First-principles data

According to r2SCAN, Al$_{2}$B$_{3}$N$_{5}$ (space group I$\bar{4}$m2, No. 119) (at 4 GPa) (remark: without LO-TO splitting) has a maximum zone-center phonon frequency (no LO-TO splitting) of 1157 1/cm.
According to PET-OMAD-S (machine-learned potential), CsLiTeBr$_{4}$Cl$_{2}$ (space group C2, No. 5) has a volume of 35.7 Å^3/atom.
According to r2SCAN, RbScTe2 (space group R-3m) (+0.5% uniaxial strain along [1-100]) (remark: without LO-TO splitting) has a maximum zone-center phonon frequency (no LO-TO splitting) of 234 1/cm.
At the LDA level, V$_{6}$MoRh (space group Cmmm, No. 65) shows a formation energy from the elements of -0.21 eV/atom.
According to r2SCAN, Y$_{2}$Lu$_{2}$O (space group P4/mmm, No. 123) has a mean density of states in a window of roughly ±0.2 eV centred on E$_{F}$ of 1.099 states/eV per atom, a direction-averaged ω$_{p}$ of 3.464 eV, a Drude ħω_p (ab-plane component) of 3.448 eV, a c-axis unscreened plasma energy of 3.496 eV, a (ρλ)_avg over directions of 14.10 10⁻¹⁶ Ω m² and a basal-plane ρλ of 14.64 10⁻¹⁶ Ω m².
At the PBEsol+DMFT level, Mg$_{2}$V$_{4}$CN (space group P$\bar{3}$m1, No. 164) shows a maximum long-time d-shell magnetic moment in the paramagnetic phase of 0.251 μB, a maximum instantaneous local moment of a d shell of 1.899 μB and a quasiparticle mass enhancement 1/Z of 1.334.
According to HSE06, CaRhAg (space group Imma, No. 74) has a theoretical E$_{g}$ of 0.00 eV.
At the r2SCAN level, wurtzite GaP (space group P63mc) (+3% biaxial strain in the (11-20) plane) (remark: doubtful: two programs disagree under PBEsol) shows a c-axis κ$_{lat}$ at 300 K of 60.83 W/m-K. Measurements on unstrained GaP (zincblende, F-43m) find a thermal conductivity of 77 W/(m K) (298 K).
According to PET-MAD-S 1.6 (machine-learned potential), CdF2 (space group P42/mnm) has a volume of 15.2 Å^3/atom. Experimentally, CdF2 (Fm-3m) has a volume of 13.03 Å³/atom (diffraction).
At the r2SCAN level, Si2GeC (space group Cm) shows a volume of 14.9 Å^3/atom.
According to rVV10, ZrSn$_{2}$Se$_{4}$Te$_{2}$ (space group P3m1, No. 156) has a lowest optical phonon frequency at Γ (imaginary shown as negative) of 15.21 1/cm.
According to HISS, HfNiRhIn (space group F-43m) has a mean density of states in a window of roughly ±0.2 eV centred on E$_{F}$ of 0.478 states/eV per atom and a Fermi-surface average of v$_{F}$ of 5.826 10⁵ m/s.
According to HSE06, TiAg (space group P4/mmm, No. 123) has a volume of 16.9 Å^3/atom. In the lab, it shows a volume of 17.17 Å³/atom (diffraction).
At the HSE06 level, Ir$_{4}$Co (space group R$\bar{3}$m, No. 166) shows a mean density of states in a window of roughly ±0.2 eV centred on E$_{F}$ of 0.620 states/eV per atom, a spin polarization ratio near the Fermi energy of 11.55 % and a largest atomic spin magnetic moment of 2.262 μB.
At the PBEsol level, Fe3AlGe2 (space group Cmmm) shows a magnetization M of 0.70 μB/atom.
According to MS2, BaSrCa$_{2}$P$_{2}$O (space group I4mm, No. 107) has a formation energy from the elements of -1.80 eV/atom.